PBEsol run on Sr2CN2F2 (P-3m1) finished: cell volume per atom = 16.5 A^3/atom
PBEsol run on stannite-type SnZnCu2Se4, under biaxial strain of -1% in the (110) plane finished: cell volume per atom = 22.4 A^3/atom [expt.: unstrained SnZnCu2Se4 (I-42m): volume 22.93 Å³/atom (diffraction)]
r2SCAN run on WNb5 (Cmmm) finished: cell volume per atom = 17.6 A^3/atom
EAM (force field) run on Mg3Zr2 (R-3m) finished: cell volume per atom = 22.6 A^3/atom
PET-OMat-S (machine-learned potential) run on Al5P3Sb2 (I-4m2) finished: cell volume per atom = 24.3 A^3/atom
PBEsol run on HgCdBe2Te4 (I-4) finished: cell volume per atom = 27.4 A^3/atom
MACE-MPA-0 (machine-learned potential) run on Ni5Nb (Cmmm) finished: cell volume per atom = 12.0 A^3/atom
PBEsol run on PbAl3Hf8 (P422) finished: cell volume per atom = 20.5 A^3/atom
r2SCAN run on Zn3Rh6NbHf2 (Immm), -0.75% axial strain in the [010] direction finished: cell volume per atom = 14.9 A^3/atom
PET-OMAD-S (machine-learned potential) run on RhV2C (R3m) finished: cell volume per atom = 11.1 A^3/atom
PBEsol run on Cu2V2TiTa3 (Pmm2) finished: cell volume per atom = 14.9 A^3/atom
r2SCAN+SOC run on CuIrLaCa (Amm2) finished: cell volume per atom = 23.6 A^3/atom
HSE06 run on chalcopyrite GaAgS2, -1.2% axial strain in the [110] direction finished: cell volume per atom = 21.7 A^3/atom [expt.: unstrained GaAgS2 (I-42d): volume 21.15 Å³/atom (diffraction)]
PBEsol run on Hg5Ir2 (C2/m) finished: cell volume per atom = 21.7 A^3/atom
PET-OMAD-S (machine-learned potential) run on Hg3CdSSeTe2 (Cm) finished: cell volume per atom = 30.6 A^3/atom
HSE06 run on ZnZr3N (Pm-3m) finished: cell volume per atom = 17.3 A^3/atom